DFT results

HfPtS4 (hafnium platinum sulfide) in No. 10 was studied in optB88-vdW, where its G_Hill equals 22.98 GPa, its E_Hill equals 57.83 GPa and its ν_VRH equals 0.258.

Al4SbPAs2 in No. 6 was studied in PET-OMat-S (machine-learned potential), where its G_Hill equals 35.69 GPa, its E_Hill equals 90.21 GPa, its ν_VRH equals 0.264, its Vickers hardness predicted by an empirical model equals 5.389 GPa, its speed of sound (longitudinal, polycrystalline) equals 5.645 km/s and its polycrystalline shear wave velocity equals 3.198 km/s.

Zr3N4 in I-43d was studied in SevenNet-l3i5 (machine-learned potential), where its G_Hill equals 27.02 GPa, its E_Hill equals 76.03 GPa, its C11 equals 158.2 GPa, its C12 equals 125.2 GPa and its C44 equals 37.62 GPa. Measurements on Zr3N4 (Pnma) find a Young's modulus of 171.5 GPa (film, mean of five paired hardness and modulus readings).

Pb3ZnS2Se2 in No. 139 was studied in PET-OMAD-S (machine-learned potential), where its G_Hill equals 22.07 GPa, its E_Hill equals 58.26 GPa, its C11 equals 121.2 GPa, its C12 equals 15.99 GPa, its C13 equals 23.18 GPa and its C33 equals 118.9 GPa.

Within SevenNet-0 (machine-learned potential), Ga3PAsSb in No. 44 is found to have a G_Hill of 21.98 GPa and an E_Hill of 58.21 GPa.

Hf3Nb3Si2 (hafnium niobium silicide) in No. 155 was studied in MACE-MPA-0 (machine-learned potential), where its G_Hill equals 76.84 GPa, its E_Hill equals 201.4 GPa, its C11 equals 275.7 GPa, its C12 equals 126.9 GPa, its C13 equals 128.9 GPa and its C33 equals 271.0 GPa.

Ca2Br3I in No. 187 was studied in SevenNet-0 (machine-learned potential), where its G_Hill equals 5.22 GPa, its E_Hill equals 14.50 GPa, its C11 equals 25.15 GPa, its C12 equals 23.56 GPa, its C13 equals 6.82 GPa and its C33 equals 76.32 GPa.

ZrWN (zirconium tungsten nitride) in No. 129 was studied in PET-OMAD-S (machine-learned potential), where its G_Hill equals 52.32 GPa, its E_Hill equals 142.6 GPa, its C11 equals 288.4 GPa, its C12 equals 233.8 GPa, its C13 equals 108.3 GPa and its C33 equals 187.1 GPa.

Ba2SnRuO6 in Fm-3m was studied in SevenNet-l3i5 (machine-learned potential), where its G_Hill equals 69.79 GPa, its E_Hill equals 181.1 GPa, its C11 equals 242.2 GPa, its C12 equals 102.8 GPa, its C44 equals 69.83 GPa and its ν_VRH equals 0.298.

Within SevenNet-l3i5 (machine-learned potential), ZnSc2O4 spinel is found to have a G_Hill of 67.59 GPa, an E_Hill of 175.4 GPa, a C11 of 214.4 GPa, a C12 of 109.1 GPa, a C44 of 79.86 GPa and a ν_VRH of 0.297.

Sn2Zn3SeTe4 in No. 8 was studied in PET-MAD-S 1.6 (machine-learned potential), where its G_Hill equals 10.52 GPa and its E_Hill equals 26.31 GPa.

Within SevenNet-l3i5 (machine-learned potential), BaHgO2 in R-3m is found to have a G_Hill of 9.09 GPa, an E_Hill of 25.33 GPa, a C11 of 50.89 GPa, a C12 of 21.11 GPa, a C13 of 32.48 GPa and a C33 of 112.9 GPa.

Within MACE-MPA-0 (machine-learned potential), GeHf2O6 in C2 is found to have a G_Hill of 27.30 GPa, an E_Hill of 70.81 GPa, a ν_VRH of 0.297, a speed of sound (longitudinal, polycrystalline) of 4.118 km/s, a polycrystalline shear wave velocity of 2.213 km/s and a θD^el of 283.9 K.

Within MACE-MPA-0 (machine-learned potential), Ag6Cu6Sn3Sb (silver copper tin antimonide) in No. 25 is found to have a G_Hill of 18.29 GPa, an E_Hill of 50.87 GPa, a ν_VRH of 0.391, a speed of sound (longitudinal, polycrystalline) of 3.349 km/s, a polycrystalline shear wave velocity of 1.419 km/s and a θD^el of 185.0 K.

monoclinic zirconium oxide was studied in PBEsol, where its G_Hill equals 90.98 GPa, its E_Hill equals 234.0 GPa, its ν_VRH equals 0.286, its speed of sound (longitudinal, polycrystalline) equals 7.191 km/s and its polycrystalline shear wave velocity equals 3.938 km/s. When ZrO2 (P21/c) is measured, the shear modulus is 97 GPa (monoclinic, polycrystal, extrapolated to zero porosity), the Young's modulus is 244.2 GPa (monoclinic, polycrystal, 298 K) and the Poisson's ratio is 0.3 (monoclinic, ceramic). When ZrO2 (phase not stated) is measured, the longitudinal speed of sound is 7020 m/s (ceramic, sample density 5.70 g/cm3) and the transverse speed of sound is 3660 m/s (ceramic, sample density 5.70 g/cm3).

Within rev-vdW-DF2, cubic cobalt monogermanide is found to have a G_Hill of 75.82 GPa, an E_Hill of 196.6 GPa, a C11 of 244.1 GPa, a C12 of 119.7 GPa and a C44 of 86.54 GPa.